Simulation summary

Compound, Space group, System, experimental value, Functional, Remark, Conduction-band effective mass [m₀]
TaVSe5, Pm, +2% biaxial strain in the (001) plane, -, GLLB-SC, -, 1.83
MoSTe, -, 2D sheet, -, DFT-r2SCAN, -, 0.61
Sr3WO6, R-3, on the lattice of Ca3WO6, -, DFT-r2SCAN, -, 1.27
AlInSb2, "R3m, rhombohedral", -1% uniaxial deformation along [0001], -, DFT-r2SCAN, -, 0.05
rutile SnO2, -, +1% uniaxial deformation along [100], unstrained SnO2 (P42/mnm): electron mass = 0.3 m_e (density-of-states), DFT-PBEsol, -, 0.18
Bi2Sb4Te9, -, "2D sheet, in-plane εxx = εyy = +2%", -, rSCAN, -, 0.10
ZnCdMg2Te4, "Pm, monoclinic", -, -, DFT-PBE, -, 0.13
GeTi3O8, "R3m, rhombohedral", "(0001) biaxial strain, ε = +1.2%", -, GFN1-xTB (tight binding), doubtful, 2.19
Cd2TiSnO6, R3, "+2% biaxial strain in the (0001) plane, other dimensions held", -, DFT-r2SCAN, -, 0.34
Zn3InScO6, R3m, -, -, DFT-PBEsol, -, 0.22
antifluorite Na2Se, Fm-3m, -1% biaxial strain in the (110) plane, -, PBEsol+SOC, -, 0.23
defect chalcopyrite CdGa2Se4, I-4, +4.5% biaxial strain in the (001) plane, "unstrained CdGa2Se4 (I-4): electron mass = 0.14 m_e (single crystal, 13 K, analysis of measured exciton spectra)", DFT-PBEsol, -, 0.13
SnSi4Ge5, I-4m2, -, -, DFT (LDA), doubtful: the gap is so narrow that the bands may be inverted, 0.28
SnHfZn2O6, "R3, rhombohedral", -, -, DFT-PBE, -, 0.28
MnCuRbS2, "I-4m2, tetragonal", "(001) biaxial strain, ε = -1.5%", -, DFT-PBE, -, 1.70
TiZrPbCaO6, "Pm, monoclinic", -, -, DFT-PBE, doubtful, 0.96
Ti2CaBaO6, "Amm2, orthorhombic", cell parameters taken from BaSrTi2O6, -, DFT-PBE, -, 0.73
ZnCdSe2, "Cm, monoclinic", "(001) biaxial strain, ε = -2.4%", -, DFT-PBEsol, -, 0.07
ScAlO3, R-3, at 4.5 GPa, -, DFT-PBEsol, -, 2.42
Zr3HfO8, "Amm2, orthorhombic", -, -, DFT-PBEsol, -, 0.79
Si2N2O, Cmc21, +0.5% biaxial strain in the (001) plane, -, revPBE+D3(BJ), -, 0.47
beta-TaNO, P21/c, +0.75% uniaxial strain along [100], -, DFT-PBE, -, 0.87
beta-Zn2V2O7, C2/m, at 3 GPa, -, GLLB-SC, -, 1.71
In3AlN4, Cm, -1.5% biaxial strain in the (001) plane, -, DFT-PBEsol, -, 0.08
MgAgHBr2, "Pmmm, orthorhombic", -, -, DFT (LDA), -, 0.30
MoWO6, "P21, monoclinic", -0.75% uniaxial deformation along [010], -, DFT-PBEsol, doubtful, 0.56
FeBiO3, "R3m, rhombohedral", -, -, DFT-PBE, -, 1.95
MoWS4, "Pmma, orthorhombic", -, -, r2SCAN+rVV10, -, 0.63
SnGeSiSe6, "P2, monoclinic", -, -, DFT-PBEsol, -, 0.08
GaAl3O6, "Cm, monoclinic", "(010) biaxial strain, ε = -4.5%", -, DFT-PBEsol, -, 0.36
SnTi2PbO6, "P4/mmm, tetragonal", -, -, DFT (LDA), doubtful, 0.63
CuAu-ordered Ga2AsP, -, -, -, WC, -, 0.07